MACE-MPA-0 (machine-learned potential) run on orthorhombic TaMo in Cmmm, #65, (010) slab, 11.6 Å thin film finished: surface energy γ = 2.71 J m-2
GGA-PBE run on FeB-type TiSi, (100) slab, 6.5 Å thin film finished: surface energy γ = 2.29 J m-2
r²SCAN run on hexagonal Ta₂W₃CN₄ in P-6m2, #187, oxygen incorporated on the nitrogen sublattice (next to 6 W), O doping level: 25% finished: DOS within ~0.4 eV of EF = 0.307 states/eV per atom
RPBE run on Ge-I finished: volume per atom = 25.4 Å³/atom [observed: volume = 22.64 Å³/atom (298 K, diffraction)]
r²SCAN run on Nb₂O₅, neutral oxygen vacancy (site 4 of 5) in a sheet, 28 atoms per supercell finished: maximum spin magnetic moment on a single atom = 0.786 μB
LDA run on monoclinic TiSnSe₂Te₂ in Pm, #6, atomically thin sheet, 1-layer slab (remark: doubtful: it includes the strain energy of another functional's geometry) finished: E_form = -0.47 eV per atom
r²SCAN+SOC run on hexagonal HfMoN₂ in P-6m2, #187 finished: DOS within ~0.4 eV of EF = 0.242 states/eV per atom
GGA-PBE run on γ-TiCu, (110) slab, 8.8 Å thin film finished: E_vac − EF = 4.33 eV